How well do first-principles methods describe Na2ZnAlF7 (Imma)?

Volume
- calculated, the RPA on the volume (on PBEsol's orbitals): 12.09 Å³/atom
- calculated, DFT-r2SCAN: 11.9 Å³/atom
- expt.: 11.93 Å³/atom (diffraction)